Calculated properties

Calculations on AgCuAl2 [P-6m2, hexagonal] with rSCAN yield an average volume per atom of 15 A^3/atom. With DFT-PBE, we obtain for Mg3Se2S [Imm2, orthorhombic] a crystallographic density D_x of 2.849 g/cc, an average nearest-neighbour interatomic distance of 2.511 Å, an a-axis length of 4.165 Å, a length of lattice vector b of 12.50 Å, a lattice parameter c of 5.886 Å and a mean Mg-site bond distance (CN = 4) of 2.552 Å. With DFT (LDA), we obtain for gallium nitride (GaN) [P6_3/mmc, hexagonal] an average volume per atom of 15 A^3/atom. In the lab, GaN (P63mc) shows a volume of 11.52 Å³/atom (diffraction). Calculations on V6FePt [Pm-3, cubic] with SevenNet-l3i5 (machine-learned potential) yield a polycrystalline longitudinal elastic wave velocity v_l of 5.738 km s⁻¹, a transverse wave speed c_T in a polycrystalline solid of 2.502 km s⁻¹ and an elastic Debye temperature θ_D of 356.6 K. Calculations on Ba3RhNbO7 [I4mm] (-1.2% biaxial strain in the (100) plane) with MACE-MPA-0 (machine-learned potential) yield an average volume per atom of 15 A^3/atom. With DFT-PBE, we obtain for ordered W0.5Mo0.5N [P6_3/mmc, hexagonal] an electronic density of states near the Fermi level (within about 0.2 eV) of 0.359 states/eV per atom, an arithmetic mean of the Voigt and Reuss shear moduli of 204.1 GPa, a Hill Young's modulus E_H of 516.7 GPa, an elastic stiffness constant C11 of 608.0 GPa, an elastic stiffness constant C12 of 238.4 GPa and an elastic stiffness constant C13 of 218.6 GPa. Calculations on AsNbS4 [P-6m2, hexagonal] (lattice parameters set to SbNbS4 values) with DFT-PBE yield an electronic density of states near the Fermi level (within about 0.2 eV) of 0.815 states/eV per atom. Calculations on CsKHfF6 [P3m1, trigonal] with PET-MAD-S 1.6 (machine-learned potential) yield an E_form of -3.7 eV atom⁻¹. Calculations on 3C-silicon carbide [F-43m, cubic] with PET-OMat-S (machine-learned potential) yield a structural energy difference relative to the P63mc form of -3.58 meV per atom. With PBE+D3(BJ), we obtain for 2H-tin disulfide a static dielectric constant κ of 15. As measured, SnS2 (P-3m1) has a static permittivity of 17.8 (in the basal plane, infrared reflectivity). Calculations on ordered Sc0.5In0.5N [R-3m, rhombohedral] with DFT-PBE yield an E_form of -1.0 eV atom⁻¹. Calculations on K3TaO8 [I-42m, tetragonal] (under biaxial strain of +1.5% in the (001) plane) with r2SCAN+D3(BJ)-ATM yield an average volume per atom of 15 A^3/atom.